Computed values

At the r²SCAN level, SrSi$_{7}$P$_{10}$ in P1 shows a shear modulus G of 36.3 GPa and a modulus of elasticity of 90 GPa. At the r²SCAN with independent particles and HSE06's gap, at long wavelengths level, lithium perrhenate in P3$_{1}$21 (gap: HSE06, wavelength: 589, thickness: 500) shows a n(0) (IPA) of 1.76 and an independent-particle birefringence Δn in the long-wavelength limit of 0.007. According to r²SCAN, NaV2O5F in I212121 has a formation energy from the elements of -2.42 eV per atom. At the DD-r²SCANH with spin-orbit coupling level, Ba$_{2}$PdH$_{6}$ in Cmce shows an E$_{g}$^dir − E$_{g}$ (DD-r2SCANH) of 0.05 eV. According to r²SCAN+rVV10, RbNa$_{3}$Pd$_{2}$C$_{4}$ in P3m1 has a theoretical density of 3.38 g/cm^3, a formation energy ΔE$_{cp}$ relative to the most competing phases of 129 meV per atom and a cohesive energy (E$_{coh}$) of 4.33 eV per atom. At the r²SCAN+rVV10 level, ZrMn$_{2}$N in P4/nmm shows a net magnetization of 0.10 Bohr magnetons per atom. According to r²SCAN, Sr$_{2}$PdO$_{3}$ in Immm has a V/N of 15.1 Å^3/atom. Experimentally, it has a volume of 15.10 Å³/atom (diffraction). At the r²SCAN0 level, Na$_{4}$BrCl$_{3}$ in Pm-3m shows a V/N of 23.0 Å^3/atom.